Calculations on rhombohedral Cd6HgTe7 [R3m] with DFT-PBE yield a volume of 36.3 Å³/atom.

With MACE-MPA-0 (machine-learned potential), we obtain for monoclinic Sc2TaNbO8 [P2] ([100] axis strained uniaxially by -2.4%) a volume of 11.9 Å³/atom.

Calculations on orthorhombic zinc germanium diphosphide [Pna2_1] with DFT-PBE yield a volume of 20.6 Å³/atom. Measurements on ZnGeP2 (I-42d) find a volume of 20.05 Å³/atom (diffraction).

With PET-OMat-S (machine-learned potential), we obtain for NiAs-type molybdenum mononitride [P6_3/mmc] a volume of 10.0 Å³/atom. In experiments on MoN (P63mc), the volume is 10.01 Å³/atom (diffraction).

With MACE-MPA-0+D3(BJ) (machine-learned potential), we obtain for M-yttrium orthoniobate ([100] axis strained uniaxially by -1.6%) a volume of 12.5 Å³/atom. In experiments on unstrained YNbO4 (C2/c), the volume is 12.36 Å³/atom (diffraction).

Calculations on Li2NbBiSe6 [R-3] with DFT-PBE (remark: doubtful: it relaxed to a cell whose proportions differ from the given one's by over 8%) yield a volume of 24.6 Å³/atom.

With DFT-PBE, we obtain for orthorhombic WSeO6 [Pmma] a volume of 14.5 Å³/atom.

Calculations on NbVC2 [R-3m] with DFT-r2SCAN yield a volume of 10.1 Å³/atom.

With DFT-PBE, we obtain for 51R-SiC [R3m] (+1.5% biaxial strain in the (0001) plane) a volume of 10.8 Å³/atom. Measurements on unstrained SiC (51-layer polytype, R3m) find a volume of 10.34 Å³/atom (diffraction).

Calculations on orthorhombic Fe4Ni [Fmmm] ((001) in-plane biaxial strain of -1%) with EAM (force field) yield a volume of 11.3 Å³/atom.

With PET-OMat-S (machine-learned potential), we obtain for chalcopyrite zinc tin diarsenide (at 3 GPa) a volume of 25.0 Å³/atom. In experiments on ZnSnAs2 (I-42d) at ambient pressure, the volume is 25.04 Å³/atom (diffraction).

With DFT-PBEsol, we obtain for B2 TaRu [Pm-3m] a volume of 15.5 Å³/atom. In the lab, TaRu (Pm-3m) shows a volume of 16.19 Å³/atom (diffraction).

With PET-OMat-S (machine-learned potential), we obtain for wurtzite indium mononitride ((0001) in-plane biaxial strain of -1.2%) a volume of 15.8 Å³/atom. As measured, unstrained InN (P63mc) has a volume of 15.39 Å³/atom (diffraction).

Calculations on rhombohedral HfTaSi2 [R-3m] with DFT-PBEsol yield a volume of 17.5 Å³/atom.

With PET-OMat-S (machine-learned potential), we obtain for AgNiAsCl [R3m] (+0.8% biaxial strain in the (0001) plane) a volume of 18.7 Å³/atom.

Calculations on cubic zirconium(IV) oxide (at 12 GPa) with DFT-PBEsol yield a volume of 10.4 Å³/atom. When ZrO2 (Fm-3m) at ambient pressure is measured, the volume is 11.34 Å³/atom (diffraction).

Calculations on monoclinic CuFeV2O7 [C2] ((010) in-plane biaxial strain of +2.4%) with DFT-PBEsol yield a volume of 11.9 Å³/atom.

With PET-MAD-S 1.6 (machine-learned potential), we obtain for cubic Rb4Ca3CdCl12 [Im-3m] ([001] axis strained uniaxially by +0.75%) a volume of 30.4 Å³/atom.

With DFT-PBEsol, we obtain for Pt2Si [P-62m] a volume of 14.4 Å³/atom. In experiments on Pt2Si (I4/mmm), the volume is 15.49 Å³/atom (diffraction).

With DFT-PBEsol, we obtain for hexagonal HfZr [P-6m2] a volume of 22.0 Å³/atom.

With DFT-PBE, we obtain for MgCdSe2 [P3m1] a volume of 28.4 Å³/atom.

Calculations on trigonal Mo2S3Se [P3m1] ([1-100] axis strained uniaxially by +1.5%) with MACE-MPA-0+D3(BJ) (machine-learned potential) yield a volume of 18.5 Å³/atom.

Calculations on InGa3Al2As6 [P3m1] with DFT-PBEsol yield a volume of 23.6 Å³/atom.

With PET-OMAD-S (machine-learned potential), we obtain for orthorhombic Ba2CaHf3O9 [Amm2] ([100] axis strained uniaxially by -2.4%) a volume of 13.9 Å³/atom.

Calculations on Li3Cu4NbO8 [C2/m] (-1.2% uniaxial strain along [001]) with DFT-PBEsol yield a volume of 9.5 Å³/atom.

With DFT-PBEsol, we obtain for hexagonal CuIn2SnO6 [P-6m2] (at 10 GPa) a volume of 11.9 Å³/atom.

With DFT-PBE, we obtain for cubic Y2FeAlO6 [Fm-3m] a volume of 10.3 Å³/atom.

Calculations on tetragonal Co2Pd [I4/mmm] with r2SCAN+rVV10 yield a volume of 12.2 Å³/atom.

Calculations on rhombohedral SbB4As5 [R3m] with GFN1-xTB (tight binding) yield a volume of 14.8 Å³/atom.

Calculations on Ti3MoSi8 [Amm2] with BLYP yield a volume of 15.3 Å³/atom.

Calculations on monoclinic Ca2HfRuO6 [C2/m] with DFT-PBE yield a volume of 12.4 Å³/atom.

With PET-OMAD-S+D3(BJ) (machine-learned potential), we obtain for monoclinic ZrGeSi2O8 [Pm] a volume of 9.3 Å³/atom.